Computed values

Compound, Space group, experiment, Functional, Volume [Å³/atom]
TaGe2, P6222, volume 15.79 Å³/atom (diffraction), r²SCAN, 16.0
La3MgBi5, P63/mcm, -, r²SCAN+rVV10, 30.2
cubic GeTe, Fm-3m, volume 26.81 Å³/atom (diffraction), r²SCAN+D4, 26.2
Au3Li3Sn2, P-4m2, -, r²SCAN, 17.7
Y6C3Se2, C2/m, -, r²SCAN, 21.4
2H-CuO2Sc, -, "volume 12.77 Å³/atom (100 K, diffraction)", r²SCAN, 12.7
Ge2Ni2Pr, I4/mmm, volume 16.77 Å³/atom (diffraction), r²SCAN, 16.9
alpha-Co2Si, -, volume 10.89 Å³/atom (diffraction), r²SCAN, 10.4
Sc4SiTe3, P2/c, -, r²SCAN+rVV10, 24.1
AsMg2N3, Cmc21, -, r²SCAN, 12.0
Cu2TeCl, P4mm, -, r²SCAN+rVV10, 21.5
ordered MoAs0.5P1.5, Cm, -, r²SCAN, 15.3
Sc4Ga2O, I4/mmm, -, r²SCAN, 18.5
Ag2AlGaS4, I-4, -, HSEsol, 20.8
AlTi7, P-6m2, -, r²SCAN, 17.0
YF3, P-3c1, YF3 (Pnma): volume 11.96 Å³/atom (diffraction), r²SCAN, 11.5